Calculated properties

Formula & Symmetry & lab value & Functional & Result \\
\hline
Cs$_2$Rb$_2$TlBr$_5$ & C2 & - & r²SCAN & volume 43.7 Å³/atom \\
SrC$_2$ (strontium acetylide) & C2/m & SrC2 (I4/mmm): volume 19.09 Å³/atom (diffraction) & WC & volume 18.9 Å³/atom \\
GaAl$_2$B$_2$N$_5$ & R3m & - & r²SCANh & theoretical band gap 3.75 eV \\
ordered BaS$_{0.5}$Te$_{0.5}$ & P4/mmm & - & GGA-PBEsol & volume 37.3 Å³/atom \\